Within r²SCAN+rVV10, trigonal TiCu4As2P2 (#156) is found to have a volume per atom of 15.3 Å³/atom. hexagonal MnTaNb2S6 (#182) was studied in r²SCAN+rVV10, where its volume per atom equals 18.1 Å³/atom. orthorhombic Ti2NiB3 (#47) was studied in r2SCAN meta-GGA, where its volume per atom equals 9.4 Å³/atom. Measurements on CaMnSi (P4/nmm) find a volume of 20.82 Å³/atom (diffraction). Within r2SCAN meta-GGA, CaMnSi (P4/nmm) is found to have a volume per atom of 20.7 Å³/atom. Measurements on Na2S5 (Pnma) find a volume of 23.19 Å³/atom (diffraction). Within HSE06 hybrid DFT, Na2S5 (Pnma) is found to have a volume per atom of 25.3 Å³/atom. rhombohedral Sc2CSe (#166) was studied in r2SCAN meta-GGA, where its volume per atom equals 16.3 Å³/atom. Within r²SCAN+rVV10, orthorhombic Y2Cu3As4 (#63) is found to have a volume per atom of 17.7 Å³/atom. Within r2SCAN meta-GGA, trigonal InNbWN4 (#143) is found to have a volume per atom of 16.3 Å³/atom. trigonal Zn2InCrS5 (#156) was studied in r²SCAN+rVV10, where its volume per atom equals 20.3 Å³/atom. Within r²SCAN+U, monoclinic Ho2CrO5 (#15) is found to have a volume per atom of 13.6 Å³/atom. monoclinic Ir5Bi (#11) was studied in r2SCAN meta-GGA, where its volume per atom equals 17.3 Å³/atom. Within r2SCAN meta-GGA, IrSiO4 (Cmmm) is found to have a volume per atom of 9.3 Å³/atom. monoclinic Cu2SiO3 (#4) was studied in r2SCAN meta-GGA, where its volume per atom equals 14.1 Å³/atom. Within r2SCAN meta-GGA, Ca2SnSiTe6 (Pnma) is found to have a volume per atom of 38.2 Å³/atom. Within r²SCAN+rVV10, tetragonal GeIr2O7 (#136) is found to have a volume per atom of 10.6 Å³/atom. Within r²SCAN+rVV10, NaTl2CuSiTe4 (Ima2) is found to have a volume per atom of 31.1 Å³/atom. Fe3Al8 (Cmcm) was studied in r2SCAN meta-GGA, where its volume per atom equals 13.8 Å³/atom. CuSc2Te2F4 (P4/mmm) was studied in r²SCAN+rVV10, where its volume per atom equals 19.9 Å³/atom. Within r2SCAN meta-GGA, rhombohedral CrMoN2 (#160) is found to have a volume per atom of 9.5 Å³/atom. tetragonal Mn2AlSn3Si3 (#139) was studied in r2SCAN meta-GGA, where its volume per atom equals 17.5 Å³/atom. Within r²SCAN+U, triclinic Ni3SiO5 (#2) is found to have a volume per atom of 9.4 Å³/atom. zinc-blende tin carbide (#216) was studied in r²SCAN+rVV10, where its volume per atom equals 16.0 Å³/atom. orthorhombic Sc2Zr2O7 (#38) was studied in r2SCAN meta-GGA, where its volume per atom equals 11.7 Å³/atom. In the lab, CuCr2S4 (Fd-3m) shows a volume of 16.91 Å³/atom (diffraction). Within r2SCAN meta-GGA, CuCr2S4 (Fd-3m) is found to have a volume per atom of 17.0 Å³/atom.